PBE+D3 predicts that LiBaF3 (space group Pm-3m) (remark: of the electrons alone, at long wavelengths) has a refractive index of 1.62 and a birefringence of 0.000. Experimentally, LiBaF3 (Pm-3m) has a refractive index of 1.544 (powder, at 589 nm, grain immersion). vdW-DF-cx gives Tl2CeP2S7 (space group P21/c) a formation energy of -0.75 eV/atom. r²SCAN+rVV10, corrected for spin-orbit coupling predicts that defect chalcopyrite ZnIn2Te4 has a formation energy of -0.47 eV/atom. r²SCANh predicts that AsSeI (space group P2_1/c) has a lattice constant a of 9.253 Å, a lattice constant b of 4.369 Å, a lattice constant c of 13.266 Å and a cell angle β of 131.72 degrees.